In2SeS (R3m) / HSE06@PBE / calculated smallest direct gap 1.105 eV
GaAlN2 (#160), uniaxially strained by +1% along [1-100], zero transverse strain / PBE+D3(BJ) / calculated smallest direct gap 2.601 eV
InN (indium(III) nitride), at 1.5 GPa / HSE / calculated smallest direct gap 0.773 eV [observed: InN (P63mc) at ambient pressure: band gap = 0.7 eV (300 K, direct)]
villiaumite (sodium fluoride), at 1.5 GPa / GW (G₀W₀@PBE) / calculated smallest direct gap 10.89 eV [observed: NaF (Fm-3m) at ambient pressure: band gap = 11.5 eV]
InScN2 (#156), lattice parameters set to InAlN2 values / LDA / calculated smallest direct gap 1.950 eV
GaP (gallium(III) phosphide), at 1.5 GPa / GW (G₀W₀@PBEsol) / calculated smallest direct gap 2.896 eV [observed: GaP (zincblende, F-43m) at ambient pressure: smallest direct gap = 2.78 eV (300 K)]
ScAlN2 (#166) / GGA-PBEsol / calculated smallest direct gap 2.482 eV
NaCl-type strontia / HSE06@PBE / calculated smallest direct gap 5.095 eV [observed: smallest direct gap = 5.79 eV (at X, at an unstated temperature, by optical measurements, on a single crystal)]
zincblende aluminium phosphide (#216), -1% uniaxial deformation along [111] / HSE06@PBE / calculated smallest direct gap 4.125 eV [observed: unstrained AlP (zincblende, F-43m): smallest direct gap = 3.62 eV (300 K, excitonic gap, photoluminescence)]
InAl2Sb3 (P3m1) / GW (G₀W₀@PBE) / calculated smallest direct gap 1.272 eV
PtS (platinum monosulfide) (#131) / HSE06@PBE / calculated smallest direct gap 1.677 eV [observed: band gap = 1.4 eV (powder, diffuse reflectance)]
hexagonal La2O3 (P-3m1), -0.5% uniaxial strain along [11-20] / PBE+D3(BJ) / calculated smallest direct gap 3.986 eV [observed: La2O3 (C-form, Ia-3): optical gap = 5.6 eV (film, onset of strong absorption, UV absorption edge)]
rutile germania / HSE06@PBE / calculated smallest direct gap 3.415 eV [observed: band gap = 4.6 eV (rutile, single crystal, spectroscopic ellipsometry)]
InGa2AlP4 (#121) / HSE06@PBE / calculated smallest direct gap 2.305 eV
zincblende boron phosphide (#216), -2.4% uniaxial deformation along [111] / GW (G₀W₀@PBEsol) / calculated smallest direct gap 4.018 eV [observed: BP (F-43m): smallest direct gap = 4.25 eV (film, photo- and electroreflectance)]
HfSnO4 (#141) / HSE / calculated smallest direct gap 4.182 eV